Calculated properties

Task: estimate the LAK result for the La-Ag-Cu-Al compound La2Ag3Cu3Al4 [Amm2].
Answer: computed band gap 0.00 eV

Task: estimate the rev-vdW-DF2 result for ZnO [P63/mmc].
Answer: energy relative to the P42/mnm structure 229.2 meV/atom

Q: What does PBE+D3 give for the calcium phosphide Ca2P [R-3m]?
A: The density of states within about 0.2 eV of the Fermi level is 0.663 states/eV per atom and the mean Fermi velocity is 2.932 10⁵ m/s.

Task: estimate the LDA result for the chromium tantalum sulfide CrTaS4 [P-6m2] (same cell size and shape as CrTaSe4).
Answer: density of states within about 0.2 eV of the Fermi level 0.595 states/eV per atom and largest spin moment on one atom 0.000 μB

Q: What does MACE-MPA-0 (machine-learned potential) give for the Ni-Pd compound Ni3Pd [Fm-3m] (remark: without LO-TO splitting)?
A: The highest zone-center phonon frequency is 222 cm⁻¹.

Task: estimate the GGA-PBE result for L10 FeNi.
Answer: volume 11.4 Å³ per atom
Measurements on it find a volume of 11.49 Å³/atom (diffraction).

Q: What does r²SCAN give for CsCl-type MgAu (remark: without LO-TO splitting)?
A: The highest zone-center phonon frequency is 201 cm⁻¹.

Task: estimate the TPSS result for VTaNbC3 [P3m1].
Answer: density of states within about 0.2 eV of the Fermi level 0.413 states/eV per atom

Q: What does GGA-PBE give for Ga3P2As [Cm] (Cm ordered phase)?
A: The formation energy is -0.39 eV per atom.

Task: estimate the revPBE result for the barium lead hafnium oxide BaPbHf2O6 [Pmm2].
Answer: computed smallest direct gap 3.797 eV

Task: estimate the LDA result for the Cs-K compound CsK2 [P6_3/mmc] (remark: doubtful).
Answer: lattice constant a 8.511 Å, lattice constant c 14.34 Å and mean distance to the nearest neighbour 4.487 Å
Experimentally, it has a = 9.065, c = 14.755 Å (MgZn2 type (C14)).

Task: estimate the PBEsol+U result for manganese dioxide (MnO2) [P4_2nm].
Answer: largest spin moment on one atom 2.982 μB
When MnO2 (P42/mnm) is measured, the ordered moment is 2.34 μB (for Mn).

Task: estimate the rSCAN result for AuCu3-type ScIn3 [Pm-3m] (on the lattice of YIn3).
Answer: density of states within about 0.2 eV of the Fermi level 0.500 states/eV per atom

Q: What does GGA-PBEsol give for cesium monosilicide (CsSi) [I4_1/acd] ((100) biaxial strain, ε = +1.5%)?
A: The computed smallest direct gap is 1.118 eV.

Task: estimate the GGA-PBE result for ordered In0.5Al0.5N [P3m1] (remark: without LO-TO splitting).
Answer: highest zone-center phonon frequency 691 cm⁻¹

Q: What does optB88-vdW give for the titanium indium aluminum oxide Ti4InAlO2 [P-6m2] ((10-10) biaxial strain, ε = +1.6%)?
A: The density of states within about 0.2 eV of the Fermi level is 0.699 states/eV per atom.